{"formula": "Al1 As1 In1 P1", "sg": "Pmm2, no. 25", "case": "at 3 GPa", "xc": "HSE06@PBE", "computed smallest valence-to-conduction band gap at the same k-point [eV]": 2.066}
{"formula": "Al1 Cu1 S2", "sg": "R-3m, no. 166", "case": "in the unit cell of ScCuS2", "lab value": "unstrained Al1 Cu1 S2 (I-42d): band gap = 3.49 eV (300 K, optical); unstrained Al1 Cu1 S2 (I-42d): hole mass = 1.1 m_e (single crystal, heavy holes, topmost valence band V1, from exciton translation mass 1.0-1.3, exciton reflectivity analysis)", "xc": "HSE06", "computed smallest valence-to-conduction band gap at the same k-point [eV]": 3.296, "hole effective mass mh* harmonically averaged over directions [m0]": 0.739}
{"formula": "Ba1 Ca1 Ni2 Si2", "sg": "P4mm, no. 99", "xc": "PBEsol", "ΔEf [eV atom⁻¹]": -0.55}
{"formula": "Cd4 Hg1 Se2 Te3", "sg": "R3m, no. 160", "xc": "HSE06", "ΔEf [eV atom⁻¹]": -0.57}
{"formula": "CuHg2GaTe4", "sg": "I-4", "xc": "r²SCAN", "stiffness matrix element C44 [GPa]": 26.95, "VRH Poisson's ratio": 0.317, "aggregate compressional wave velocity VP [km/s]": 3.227, "transverse wave speed cT in a polycrystalline solid [km/s]": 1.669, "θD^el [K]": 176.9}
{"formula": "Au1 Co8 Hf3", "sg": "R3m, no. 160", "xc": "rMS-RPBEl", "remark": "doubtful: it includes the strain energy of another functional's geometry", "ΔEf [eV atom⁻¹]": -0.35}
{"formula": "C3 Cd2 Zr5", "sg": "R-3m, no. 166", "xc": "HSE06", "ΔEf [eV atom⁻¹]": -0.75}
{"formula": "Mg3 Mn1 O4", "sg": "Cmmm, no. 65", "case": "in the unit cell of Mg3CuO4", "xc": "HISS", "maximum spin magnetic moment on a single atom [Bohr magnetons]": 4.348}
{"formula": "Ge1 Pt7", "sg": "Fm-3m, no. 225", "xc": "SCAN", "ΔEf [eV atom⁻¹]": -0.14}
{"formula": "Au3TeO3F3", "sg": "R3", "xc": "CAM-B3LYP", "volume per atom [Å3/atom]": 17.2}
{"formula": "Sc6MnZnN2", "sg": "R32", "xc": "r²SCAN", "average DOS within approximately ±0.2 eV of the Fermi level [states/eV per atom]": 0.617, "spin polarisation near the Fermi level [%]": -37.40, "maximum spin magnetic moment on a single atom [Bohr magnetons]": 4.136}
{"formula": "In5GaTe8", "sg": "I-4", "case": "at 2 GPa", "xc": "r²SCAN", "volume per atom [Å3/atom]": 31.2}
{"formula": "C6H8N2O2", "sg": "P21/c", "xc": "optB88-vdW", "computed smallest valence-to-conduction band gap at the same k-point [eV]": 2.261}
{"formula": "Ge13SiC2", "sg": "Cm", "case": "-1% uniaxial strain along [001]", "xc": "r²SCAN", "E_strain [meV per atom]": 0.906, "uniaxial stress (tension positive) [GPa]": -1.567}
{"formula": "Fe1 In1 Nb1 Ru1", "sg": "F-43m, no. 216", "xc": "HSE12s", "lowest ω_opt(Γ) (< 0 if imaginary) [1/cm]": 191.9}
{"formula": "Au1 Gd1 O1 Se1", "sg": "P4/nmm, no. 129", "xc": "SevenNet-0 (machine-learned potential)", "lowest ω_opt(Γ) (< 0 if imaginary) [1/cm]": -82.10}
{"formula": "Al1 Pd3", "sg": "Pm-3m, no. 221", "xc": "LAK", "volume per atom [Å3/atom]": 15.5}
{"formula": "Au3 Mg4 Sn1", "sg": "R-3m, no. 166", "xc": "PBEsol", "average DOS within approximately ±0.2 eV of the Fermi level [states/eV per atom]": 0.304}
{"formula": "Cd7 Mn1 Se1 Te7", "sg": "Pmm2, no. 25", "xc": "r²SCAN", "ΔEf [eV atom⁻¹]": -0.59}
{"formula": "Ag2 Cd1 Ge1 Te4", "sg": "I-42m, no. 121", "xc": "PET-OMAD-S (machine-learned potential)", "remark": "without LO-TO splitting", "top zone-centre optical mode [1/cm]": 215}
{"formula": "Sc3 Se2 Te2", "sg": "C2/m, no. 12", "xc": "HSE06", "ΔEf [eV atom⁻¹]": -1.68}
{"formula": "Al6 C3 N2", "sg": "R-3m, no. 166", "xc": "r²SCAN", "remark": "doubtful: the gap is so narrow that the bands may be crossed or inverted", "computed bandgap [eV]": 0.02}
{"formula": "In3NAsSb", "sg": "Cm", "case": "Cm order with 56% unlike pairs", "xc": "PBEsol", "energy relative to the Cm ordering with 33% unlike pairs [meV per atom]": -49.34}
{"formula": "Mn3 Pd12 Sc1", "sg": "P4/mmm, no. 123", "xc": "MACE-MPA-0 (machine-learned potential)", "ΔEf [eV atom⁻¹]": -0.40}